HfWAlC (space group P-6m2) by PBEsol -> compression modulus 183 GPa
wurtzite CdS (space group P63mc) by HSE06@PBE -> calculated electronic band gap 2.1 eV [experiment: band gap = 2.42 eV]
B2 ZrRu (space group Pm-3m) by optB88-vdW -> density of electronic states g(E) within roughly 0.4 eV on either side of the Fermi level 0.402 states/eV per atom
fluorite-type NbH2 (space group Fm-3m, no. 225) by revPBE -> density of electronic states g(E) within roughly 0.2 eV on either side of the Fermi level 0.342 states/eV per atom, average electron speed at the Fermi level 5.298 10⁵ m/s
Au2CuIn (space group P-6m2) by PBE (remark: doubtful) -> average electron speed at the Fermi level 9.034 10⁵ m/s
PbSb2O6-type SrSb2O6 (space group P-31m) by PBEsol (remark: without LO-TO splitting) -> highest optical phonon frequency at Γ 648 cm-1
antifluorite Be2C, +0.8% isotropic strain within the (001) plane by GW (G0W0 from PBE) -> calculated electronic band gap 1.8 eV
Al3AsSb2 (space group P3m1, no. 156), +1.5% uniaxial deformation along [0001] by PET-OMAD-S (machine-learned potential) -> orientation-averaged phonon thermal conductivity at 300 K 27.67 W/m·K, lattice thermal conductivity perpendicular to the c axis at 300 K 29.26 W/m·K, κ_ph ∥ c at 300 K 24.49 W/m·K, average lattice thermal conductivity of the isotopically pure crystal at 300 K 28.07 W/m·K
calcite CaCO3 (space group R-3c), at 10 GPa by HSE06@PBE -> calculated electronic band gap 7.3 eV
Mo3ZrN4 (space group P-6m2, no. 187) by PBEsol -> density of electronic states g(E) within roughly 0.2 eV on either side of the Fermi level 0.437 states/eV per atom, Hill shear modulus 136.3 GPa, aggregate Young's modulus Y (VRH) 359.8 GPa, elastic modulus C12 230.0 GPa, elastic modulus C13 222.8 GPa, elastic modulus C33 545.1 GPa
Hf2NbC2N (space group P3m1, no. 156) by PET-OMAD-S (machine-learned potential) -> Hill shear modulus 166.1 GPa, aggregate Young's modulus Y (VRH) 408.8 GPa, elastic modulus C11 465.4 GPa, elastic modulus C12 133.7 GPa, elastic modulus C13 161.7 GPa, elastic modulus C33 432.0 GPa
fcc Ca (space group Fm-3m), -1.5% biaxial strain in the (001) plane by LDA -> in-plane ρ_0 × λ (⊥ c) 12.20 10⁻¹⁶ Ω m², bulk resistivity × MFP, c direction 12.65 10⁻¹⁶ Ω m²
diamond-cubic Ge (space group Fd-3m, no. 227), pressurized to 4.5 GPa by PBE -> mean atomic volume 22 Å^3/atom [experiment: Ge (Fd-3m) at ambient pressure: volume = 22.63 Å³/atom (diffraction)]
antifluorite Rb2Se (space group Fm-3m, no. 225), -0.75% isotropic strain within the (001) plane by revTPSS -> energy relative to the unstrained structure 0.442 meV per atom, average in-plane stress (σ_xx + σ_yy)/2 (tensile > 0) -0.209 GPa
B1 ScN by PBEsol -> mean atomic volume 11 Å^3/atom [experiment: volume = 10.94 Å³/atom (diffraction)]
Cu3NbS4 (space group I-42m, no. 121) by PBEsol -> mean atomic volume 18 Å^3/atom [experiment: Cu3NbS4 (P-43m): volume = 20.80 Å³/atom (294 K, diffraction)]
berndtite (SnS2) (space group P-3m1, no. 164), +0.5% isotropic strain within the (0001) plane by PET-OMat-S+D3(BJ) (machine-learned potential) (remark: without LO-TO splitting) -> highest optical phonon frequency at Γ 333 cm-1 [experiment: unstrained SnS2 (P-3m1): highest zone-centre phonon = 339 cm⁻¹ (single crystal, room-temperature far-infrared reflectivity)]
GaAl2As3 (space group I-4m2, no. 119) by PET-OMAD-S (machine-learned potential) -> orientation-averaged phonon thermal conductivity at 300 K 32.80 W/m·K, lattice thermal conductivity perpendicular to the c axis at 300 K 35.77 W/m·K, average lattice thermal conductivity of the isotopically pure crystal at 300 K 33.09 W/m·K
Sr2ZnN2 (space group I4/mmm, no. 139) by PBEsol (remark: without LO-TO splitting) -> highest optical phonon frequency at Γ 663 cm-1
WPtGe2 (space group Fm-3m, no. 225) by PET-MAD-S 1.6 (machine-learned potential) -> mean atomic volume 15 Å^3/atom
zinc-blende InP (space group F-43m, no. 216), -2.4% uniaxial deformation along [111] by mBJ -> hole effective mass (harmonic mean over directions) 0.258 m0 [experiment: unstrained InP (F-43m): hole mass = 0.56 m_e (300 K)]
AuCuIn (space group F-43m, no. 216) by PET-OMat-S (machine-learned potential) -> elastic modulus C11 69.78 GPa, elastic modulus C12 80.02 GPa, elastic modulus C44 -4.13 GPa
LiF (space group Fm-3m, no. 225), +2% uniaxial deformation along [001] by HSE06@PBE -> calculated smallest valence-to-conduction band gap at the same k-point 11.30 eV [experiment: unstrained LiF (Fm-3m): band gap = 13.6 eV (direct)]
hexagonal La2O2S, pressurized to 2 GPa by PBEsol -> calculated electronic band gap 3.0 eV
K2MgCl4 (space group I4/mmm) by r2SCAN -> calculated smallest valence-to-conduction band gap at the same k-point 5.962 eV
rock-salt SrO (space group Fm-3m) by TPSS -> mean atomic volume 17 Å^3/atom [experiment: volume = 17.18 Å³/atom (diffraction)]
rock-salt CaO, pressurized to 4 GPa by PBEsol -> unit cell dimension a 4.718 Å, D_calc 3.548 g/cc, mean distance to the closest neighbouring atom 2.359 Å, smallest first-neighbour distance of oxygen 2.359 Å, distance from oxygen to the furthest atom in its first coordination sphere 2.359 Å, volumetric strain -3.162 % [experiment: CaO (Fm-3m) at ambient pressure: a = 4.811 Å, density = 3.35 g/cm³ (theoretical density)]
CuAu-ordered Ga2AsP by PET-OMAD-S (machine-learned potential) -> mean atomic volume 21 Å^3/atom
perovskite KZnF3 (space group Pm-3m, no. 221) by PBEsol -> mean atomic volume 13 Å^3/atom [experiment: volume = 13.29 Å³/atom (diffraction)]
Ti (space group Fm-3m, no. 225) by GFN1-xTB (tight binding) -> energy relative to hcp -11.79 meV per atom
akimotoite (MgSiO3) by PBEsol -> Hill shear modulus 125.8 GPa, aggregate Young's modulus Y (VRH) 312.5 GPa, elastic modulus C11 438.4 GPa, elastic modulus C12 147.2 GPa, elastic modulus C13 80.21 GPa, elastic modulus C33 352.1 GPa [experiment: shear modulus = 130 GPa (Brillouin scattering), C11 = 472 GPa (ilmenite structure, 298 K), C12 = 168 GPa (ilmenite structure, 298 K), C13 = 78 GPa (single crystal, Brillouin spectroscopy at room conditions), C33 = 382 GPa (ilmenite, single crystal); MgSiO3 (phase not stated): Young's modulus = 90 GPa (ceramic)]
B2PN (space group Cm, no. 8) by PBE (remark: doubtful: it includes the strain energy of another functional's geometry) -> enthalpy of mixing ΔH_mix from the P63mc end members BN and BP 517.0 meV per atom